Computed values

zinc-blende indium phosphide (F-43m), under 2 GPa
functional: vdW-DF-cx
volume: 25.4 Å³/atom
expt.: InP (F-43m) at ambient pressure: volume 25.41 Å³/atom (diffraction)